Compound	Space group	System	experiment	Functional	Remark	Result
SrIrFeB2	I-4m2	-	-	r2SCAN+rVV10	-	calculated VBM–CBM gap 0.00 eV
Ga3AlP2As2	P3m1	-	-	PET-MAD-S 1.6 (machine-learned potential)	-	heat of formation -0.51 eV/atom
WMoO6	R3m	+2% uniaxial strain along [0001]	-	PET-MAD-S 1.6 (machine-learned potential)	-	minimum optical phonon frequency ω<sub>min</sub> at the Γ point (imaginary modes negative) -46.76 1/cm
orthorhombic La<sub>2</sub>RuPd	Amm2, no. 38	-	-	DFT-PBEsol	-	minimum optical phonon frequency ω<sub>min</sub> at the Γ point (imaginary modes negative) 77.50 1/cm
tetragonal CoSi<sub>2</sub>	I4/mcm, no. 140	at p = 6 GPa	-	DFT-r2SCAN	without LO-TO splitting	top zone-centre optical mode 464 1/cm
antiperovskite Gd<sub>3</sub>AlC	-	-3.6% (001) biaxial strain	-	DFT-HSE06	-	magnetic moment 4.24 Bohr magnetons per atom
orthorhombic In<sub>2</sub>Ga<sub>4</sub>AlP<sub>7</sub>	Imm2, no. 44	+2% strain along [100], no Poisson relaxation	-	DFT-r2SCAN	-	average nearest-neighbor distance ⟨d<sub>NN</sub>⟩ 2.419 Å; minimum first-shell distance around Ga 2.388 Å; longest center-to-vertex distance in the Ga coordination polyhedron 2.408 Å
triclinic Mg<sub>2</sub>V<sub>2</sub>O<sub>7</sub>	-	ε<sub>biax</sub> = -3% in the (010) plane, all other strains zero	-	DFT-PBEsol	-	minimum optical phonon frequency ω<sub>min</sub> at the Γ point (imaginary modes negative) 75.27 1/cm; mean electronic dielectric constant ε<sub>∞</sub> 4.189; isotropically averaged refractive index n(λ → ∞) 2.047
Zr4Fe2Pd2Bi3Sb	C2	-	-	r2SCAN-L	-	electron effective mass 0.92 m_e
monoclinic Sr<sub>3</sub>Ca<sub>3</sub>GeO<sub>8</sub>	C2/m, no. 12	-	-	DFT-r2SCAN	doubtful	harmonic mean of the directional hole effective masses 1.184 m_e
tetragonal YTi<sub>2</sub>InC	P4/mmm, no. 123	-	-	HISS+SOC	-	mean atomic volume 17.5 Å³/atom
4H-Ge	P6<sub>3</sub>/mmc, no. 194	uniaxial strain ε = -0.8% along [11-20]	unstrained Ge (Fd-3m): volume 22.64 Å³/atom (298 K, diffraction)	PET-OMat-S (machine-learned potential)	-	mean atomic volume 23.8 Å³/atom